Computed values

Q: What does HISS+SOC give for tetragonal HfNi5Al4 [P4/mmm]?
A: The electronic DOS in a window of about ±0.2 eV centered on the Fermi energy is 0.371 states/eV per atom.

Q: What does TM give for rhombohedral NaDyS2 [R-3m]?
A: The electronic DOS in a window of about ±0.2 eV centered on the Fermi energy is 1.580 states/eV per atom, the Fermi-surface average of v_F is 0.532 10⁵ m/s, the spin polarisation near the Fermi level is -99.40 % and the maximum local spin moment is 4.706 μ_B.

Task: estimate the DFT-LDA result for tetragonal Ir5CuAl4 [P4/mmm].
Answer: electronic DOS in a window of about ±0.2 eV centered on the Fermi energy 0.275 states/eV per atom

Q: What does DFT (PBEsol) give for trigonal CaLaPd2Sb2 [P-3m1]?
A: The electronic DOS in a window of about ±0.2 eV centered on the Fermi energy is 0.530 states/eV per atom, the Hill shear modulus is 27.10 GPa, the polycrystalline Young's modulus (Hill) is 71.43 GPa, the elastic tensor component C11 is 152.2 GPa, the elastic tensor component C12 is 99.10 GPa and the elastic tensor component C13 is 47.24 GPa.

Task: estimate the DFT-LDA result for WSi [P4/nmm].
Answer: electronic DOS in a window of about ±0.2 eV centered on the Fermi energy 0.240 states/eV per atom and Fermi-surface average of v_F 4.754 10⁵ m/s

Task: estimate the r2SCAN+rVV10+SOC result for tetragonal Mg3Sc4Zr [P4/mmm].
Answer: electronic DOS in a window of about ±0.2 eV centered on the Fermi energy 0.985 states/eV per atom

Q: What does PBEsol+SOC give for tetragonal LaMnSi [P4/nmm]?
A: The electronic DOS in a window of about ±0.2 eV centered on the Fermi energy is 0.792 states/eV per atom, the maximum local spin moment is 1.831 μ_B and the highest atom-resolved orbital moment m_L in absolute value is 0.020 μ_B.
Experiment gives it an ordered moment of 3.27 μB (powder, for Mn, 1.4 K, neutron diffraction).

Task: estimate the TPSS result for orthorhombic Ti4Pt3Cu [Pmmm].
Answer: electronic DOS in a window of about ±0.2 eV centered on the Fermi energy 1.087 states/eV per atom

Q: What does revTPSS give for tetragonal TaTi2Ru3 [P4/mmm]?
A: The electronic DOS in a window of about ±0.2 eV centered on the Fermi energy is 0.569 states/eV per atom.

Task: estimate the hybrid DFT (HSE06) result for LuNi4Ge [F-43m].
Answer: electronic DOS in a window of about ±0.2 eV centered on the Fermi energy 0.491 states/eV per atom

Task: estimate the hybrid DFT (HSE06) result for ScMnCo4 [F-43m] (on the lattice of YMnCo4).
Answer: electronic DOS in a window of about ±0.2 eV centered on the Fermi energy 0.351 states/eV per atom, spin polarisation near the Fermi level 5.45 % and maximum local spin moment 4.233 μ_B

Task: estimate the DFT-LDA result for CoIrAg [I4mm] (on the lattice of CoNiAg).
Answer: electronic DOS in a window of about ±0.2 eV centered on the Fermi energy 1.203 states/eV per atom, Fermi-surface average of v_F 2.652 10⁵ m/s, spin polarisation near the Fermi level 10.88 % and maximum local spin moment 0.447 μ_B

Task: estimate the DFT (PBEsol) result for tetragonal AuIn2 [P4/mmm].
Answer: electronic DOS in a window of about ±0.2 eV centered on the Fermi energy 0.336 states/eV per atom, unscreened plasma energy averaged over polarisation directions 6.908 eV, basal-plane Drude plasma energy ħω_p 7.099 eV, ω_p ∥ c 6.508 eV, orientation-averaged ρλ product 12.04 10⁻¹⁶ Ω m² and ρ_0λ within the basal plane 11.71 10⁻¹⁶ Ω m²

Q: What does LAK give for hexagonal Mg4Pd2SnGe [P-6m2]?
A: The electronic DOS in a window of about ±0.2 eV centered on the Fermi energy is 0.224 states/eV per atom.

Task: estimate the vdW-DF-cx result for tetragonal AgCu2AuSn2 [I4mm] (applied [110]–[001] shear of +3.6%).
Answer: electronic DOS in a window of about ±0.2 eV centered on the Fermi energy 0.307 states/eV per atom, E_strained − E_unstrained 0.909 meV per atom and τ_shear 0.407 GPa

Q: What does r2SCAN+rVV10 give for tetragonal MgMnCo2 [P4/mmm] ((001) in-plane biaxial strain of -1.5%)?
A: The electronic DOS in a window of about ±0.2 eV centered on the Fermi energy is 0.769 states/eV per atom, the Fermi-surface average of v_F is 2.574 10⁵ m/s, the spin polarisation near the Fermi level is 2.29 %, the maximum local spin moment is 2.509 μ_B, the E_strained − E_unstrained is 3.981 meV per atom and the direction-averaged in-plane stress σ_ip (positive for tension) is -3.625 GPa.